Computed values

DFT-PBE gives FeSb (Cmcm, #63) a magnetization M of 0.00 Bohr magnetons per atom. PET-OMat-S (machine-learned potential) predicts that Mn3PrC2 (P6/mmm, #191) has a frequency of the lowest Γ-point optical mode (negative values denote imaginary frequencies) of 128.6 1/cm. PBEsol+U gives Sr2ZrTiO6 (I4/m) (remark: doubtful: it includes the strain energy of another functional's geometry) a structural energy difference relative to the P4/mmm form of -40.81 meV atom⁻¹. DFT-PBEsol gives fcc Ni an elastic tensor component C12 of 184.7 GPa, an elastic tensor component C44 of 151.6 GPa and a maximum site-projected spin moment of 0.709 Bohr magnetons. Experimentally, Ni (Fm-3m) has a C12 of 147.3 GPa (cubic, single crystal, 298 K), a C44 of 122 GPa (fcc, single crystal) and an ordered moment of 0.6 μB (for Ni, reduced to saturation at 0 K).